{"formula": "HfZrN", "sg": "P3m1", "xc": "r2SCAN", "largest local moment [μ_B]": 0.04, "saturation magnetisation μ_0M_s [T]": 0.05, "unsigned degree of spin polarisation at EF [%]": 14}
{"formula": "CsTmZnTe3", "sg": "Cmcm", "xc": "r2SCAN+rVV10", "calculated density [g/cm³]": 5.95, "E_hull (compound itself excluded from the hull) [meV atom⁻¹]": -27, "expt.": "density 5.955 g/cm³ (orthorhombic, 153 K, calculated from X-ray cell)"}
{"formula": "CaS2O7 (calcium disulfate)", "sg": "P21/c", "xc": "r2SCAN", "volume [A^3/atom]": 16.1}
{"formula": "Nb2B", "sg": "I4/mcm", "xc": "r2SCAN", "calculated density [g/cm³]": 7.92, "E_hull (compound itself excluded from the hull) [meV atom⁻¹]": 91, "cohesive energy Ec [eV/atom]": 6.85, "D(EF) [per eV per atom]": 0.54}
{"formula": "Hg3In2Se6", "sg": "R3", "xc": "HSE06", "theoretical band gap Eg [eV]": 0.95}
{"formula": "Ta2Be3Al(11-22) slab", "sg": "P63/mmc", "xc": "r2SCAN", "surface energy γ [J m-2]": 2.81}
{"formula": "TaNb4W4", "sg": "I4/mmm", "xc": "r2SCAN", "Wulff shape elongation": 1.04, "Wulff shape flatness": 1, "Wulff-shape surface energy Σγ_hkl A_hkl/ΣA_hkl [J m-2]": 2.86, "energy of formation of a 5 nm nanocrystal [eV/atom]": 0.327, "equilibrium morphology sphericity": 0.95}
{"formula": "Bi7Ga16NbS32", "sg": "I4", "xc": "r2SCANh", "remark": "the magnetic order is undecided", "largest local moment [μ_B]": 1.26, "saturation magnetisation μ_0M_s [T]": 0.02}
{"formula": "LiRhAl2", "sg": "Fm-3m", "xc": "r2SCAN+rVV10", "volume [A^3/atom]": 13.4, "expt.": "volume 13.35 Å³/atom (diffraction)"}
{"formula": "Na3Mg2In3", "sg": "R-3m", "xc": "r2SCAN+rVV10", "formation energy from the elements [eV/atom]": -0.14}
{"formula": "La3CuSn2", "sg": "Pnma", "xc": "PBEsol", "formation energy from the elements [eV/atom]": -0.62}
{"formula": "Th5RuSb3", "sg": "P63/mcm", "xc": "r2SCAN+rVV10", "G-modulus [GPa]": 34, "E [GPa]": 91}
{"formula": "YZrRu2(1 0 2) slab", "sg": "P4/mmm", "xc": "PBEsol", "work function Φ [eV]": 4.00}
{"formula": "BaGa2SiSe6", "sg": "P1", "xc": "r2SCAN", "formation energy from the elements [eV/atom]": -1.05}
{"formula": "Zr2ZnGa2(3 1 0) slab", "sg": "P4/mbm", "xc": "r2SCAN", "work function Φ [eV]": 4.17}
{"formula": "Na3MoO4", "sg": "P-1", "xc": "r2SCAN+U", "G-modulus [GPa]": 47, "E [GPa]": 114}
{"formula": "Hf5Pb3B(10-10) slab", "sg": "P63/mcm", "xc": "r2SCAN", "work function Φ [eV]": 4.26}
{"formula": "Cu3Ga3Te4Se2(5 1 0) slab", "sg": "C2", "xc": "r2SCAN", "surface energy γ [J m-2]": 0.41}
{"formula": "La4Bi2O", "sg": "I4mm", "case": "spin-paired calculation", "xc": "r2SCAN+rVV10", "formation energy from the elements [eV/atom]": -1.62}
{"formula": "LaPdPt3B", "sg": "P6/mmm", "xc": "r2SCAN", "formation energy from the elements [eV/atom]": -0.87}
{"formula": "Te2O5 (tellurium pentoxide)", "sg": "P21", "xc": "r2SCAN+rVV10", "electron DOS mass [m0]": 1.25, "valence-band DOS effective mass [m0]": 4.72, "minimum energy separation to the next conduction band for states near the CBM [eV]": 2.02, "m*e along the lightest axis [m0]": 0.55, "heaviest principal electron mass [m0]": 2.45, "magnitude of the exchange splitting of the conduction band edge [eV]": 0.00}
{"formula": "Ba5Ag2Au2(1 0 0) slab", "sg": "Cmce", "xc": "r2SCAN", "surface energy γ [J m-2]": 0.38}
{"formula": "CaMg5O6(1 3 1) slab", "sg": "C2/m", "xc": "G0W0 from r2SCAN, with the vacuum from r2SCAN", "depth of the G0W0 conduction band minimum below the vacuum level at the most stable surface [eV]": -0.82, "ionisation potential of the most stable crystal face from one-shot GW [eV]": 6.78}
{"formula": "SrCu2O2", "sg": "I41/amd", "xc": "HSEsol", "theoretical band gap Eg [eV]": 3.09, "expt.": "band gap 3.3 eV (tetragonal, direct)"}
{"formula": "Sr7Os4O19", "sg": "C2/m", "xc": "r2SCAN", "net magnetic moment μ [μ_B/atom]": 0.00}
{"formula": "Sb3Te", "sg": "Cmcm", "xc": "r2SCAN+rVV10", "calculated density [g/cm³]": 6.68, "E_hull (compound itself excluded from the hull) [meV atom⁻¹]": 93, "cohesive energy Ec [eV/atom]": 2.68, "D(EF) [per eV per atom]": 0.48}
{"formula": "Zr2Ta3Ge4", "sg": "P21/c", "xc": "r2SCAN+rVV10", "Wulff shape elongation": 1.02, "Wulff shape flatness": 1.056, "Wulff area ratio A_{hkl}/A_total for the dominant form [%]": 17, "Wulff-shape surface energy Σγ_hkl A_hkl/ΣA_hkl [J m-2]": 2.14, "energy of formation of a 5 nm nanocrystal [eV/atom]": -0.416, "equilibrium morphology sphericity": 0.96}
{"formula": "rock-salt scandium(II) oxide(3 1 1) slab", "xc": "r2SCAN", "work function Φ [eV]": 2.86}
{"formula": "Li2Pb2S3", "sg": "C2/m", "xc": "HSE06+D3", "formation energy from the elements [eV/atom]": -0.97}
{"formula": "Tb3Al", "sg": "Pm-3m", "xc": "r2SCAN", "energy cost of the most favourable interchange of two atoms of different species [eV]": 1.52}
{"formula": "GaAl3As4(3 3 1) slab", "sg": "P-43m", "xc": "r2SCAN", "remark": "may be polar", "surface energy γ [J m-2]": 1.04}
{"formula": "TlScF6", "sg": "R-3", "xc": "r2SCAN+rVV10", "theoretical direct band gap [eV]": 4.76}